compound & space group & case & experiment & method & remark & incompressibility [GPa] \\
\hline
tetragonal LaYGa$_{2}$O$_{6}$ & P4/mmm, No. 123 & using the LaYAl$_{2}$O$_{6}$ cell parameters & - & SevenNet-0 (machine-learned potential) & - & 266 \\
MgCdZnO3 & P21 & - & - & DFT (PBEsol) & doubtful: it relaxed to a cell whose proportions differ from the given one's by over 8% & 117 \\
diamond-cubic Ge & Fd-3m & - & bulk modulus = 77 GPa (298 K) & PET-OMat-S (machine-learned potential) & - & 56 \\
cubic Li$_{2}$SmNd & Fm-3m, No. 225 & - & - & PET-OMat-S (machine-learned potential) & - & 26 \\
LiBiO3 & R-3 & - & - & SevenNet-0+D3(BJ) (machine-learned potential) & - & 71 \\
layered hexagonal ScN & - & - & ScN (Fm-3m): bulk modulus = 221 GPa (powder, synchrotron XRD in a diamond anvil cell to 53.9 GPa) & DFT (r2SCAN) & - & 172 \\
Si & - & - & bulk modulus = 102 GPa (diamond structure, single crystal) & DFT (PBEsol) & - & 94 \\
monoclinic HfTaSi$_{8}$C$_{10}$ & Cm, No. 8 & - & - & PET-OMat-S (machine-learned potential) & - & 193 \\
monoclinic V$_{3}$Mn$_{3}$Si$_{2}$ & Pm, No. 6 & - & - & MACE-MPA-0 (machine-learned potential) & - & 193 \\
tetragonal Al$_{7}$As$_{6}$Sb & I-4m2, No. 119 & - & - & PET-OMAD-S (machine-learned potential) & - & 64 \\
orthorhombic CoPt$_{3}$Si$_{8}$ & Pmmm, No. 47 & - & - & MACE-MPA-0 (machine-learned potential) & - & 149 \\
tetragonal HfRuN$_{2}$ & P4/mmm, No. 123 & - & - & DFT (PBEsol) & - & 306 \\
K2Mg2PSb & P3m1 & - & - & PET-MAD-S 1.6 (machine-learned potential) & - & 23 \\
Bi2ScAlO6 & R3 & - & - & MACE-MPA-0 (machine-learned potential) & - & 94 \\
rhombohedral MnBr$_{2}$ & R-3m, No. 166 & - & MnBr2 (P-3m1): bulk modulus = 18.7 GPa & rev-vdW-DF2 & not the ground state & 22 \\
tetragonal YSc$_{2}$GaN$_{4}$ & I4/mmm, No. 139 & - & - & SevenNet-l3i5 (machine-learned potential) & - & 189 \\
orthorhombic TiHf$_{2}$NbO$_{8}$ & Pmmm, No. 47 & - & - & PET-OMat-S (machine-learned potential) & - & 212 \\
SnZrHfBa$_{3}$O$_{9}$ & Amm2, orthorhombic & - & - & MACE-MPA-0 (machine-learned potential) & - & 145 \\
cubic MgAuSn & F-43m, No. 216 & using the MgCuSn cell parameters & - & DFT (PBEsol) & - & 143 \\
orthorhombic MnCoB$_{2}$ & Pmn2$_{1}$, No. 31 & - & - & SevenNet-l3i5 (machine-learned potential) & - & 270 \\
wurtzite AlN & P63mc & - & bulk modulus = 201 GPa (ceramic, hot pressed, 1% porosity) & DFT-LDA & - & 212 \\
NaLiTa2O4 & P-3m1 & - & - & PET-MAD-S 1.6 (machine-learned potential) & - & 146 \\
Nb & - & - & bulk modulus = 170 GPa (polycrystal, 293 K) & DFT (PBE) & - & 173 \\
trigonal Al$_{6}$SbAs$_{5}$ & P3m1, No. 156 & - & - & DFT-LDA & - & 71 \\